DFT results

compound  symmetry  system  experiment  theory  result
CB4Cl6O  R3m  P = 1 GPa  -  rVV10  calculated smallest direct gap 3.936 eV
Ta3NbO10  Cm  -  -  vdW-DF-cx  calculated smallest direct gap 1.859 eV
Mg2AgAlTe4  I-42m  (100) in-plane biaxial strain of -1.5%  -  DSH  calculated smallest direct gap 2.974 eV
In7GaSe4S4  P3m1  -  -  evGW0@PBEsol  calculated smallest direct gap 1.401 eV
cubic Y2O3  -  -  optical gap 5.71 eV (cubic bixbyite, powder, diffuse reflectance)  HSE06@PBE  calculated smallest direct gap 5.732 eV
Sn4Se3SC4N4F4  Pm  -  -  B3PW91  calculated smallest direct gap 4.006 eV
Ga2In3N5  I4/mmm  -  -  r²SCAN  calculated smallest direct gap 1.123 eV
Cs2CeCl6  P-3m1  -  -  HSE06  calculated smallest direct gap 3.397 eV; G_Hill 4.86 GPa; Young's modulus (Voigt–Reuss–Hill average) 12.80 GPa; elastic constant C11 22.43 GPa; elastic constant C12 8.75 GPa; elastic constant C13 6.67 GPa
Rb2TeBr2Cl2I2  C2/m  -4.5% strain along the [010] axis, no transverse cell relaxation  -  MN12-SX  calculated smallest direct gap 2.622 eV; directionally averaged hole effective mass (harmonic mean) 1.165 mₑ
BaCu2O2  I41/amd  -  -  TASK  calculated smallest direct gap 2.148 eV
Ba2Ag2S2Se  C2/m  -  -  M08-SO  calculated smallest direct gap 3.780 eV
Sb2Te3  P-3m1  +3% strain along the [1-100] axis, no transverse cell relaxation  -  M05-2X  calculated smallest direct gap 2.538 eV
Mo2SSe2Te  P3m1  -  -  evGW@r2SCAN  calculated smallest direct gap 1.190 eV
wurtzite-stannite Cu2HgGeS4  -  -  band gap 1.6 eV (high-temperature orthorhombic)  r2SCANh  calculated smallest direct gap 1.067 eV
LiAgHgSiSe4  Pc  -  -  M11  calculated smallest direct gap 6.006 eV
AlGaNb2O8  Cm  [001] axis strained uniaxially by +1%  -  TASK  calculated smallest direct gap 4.723 eV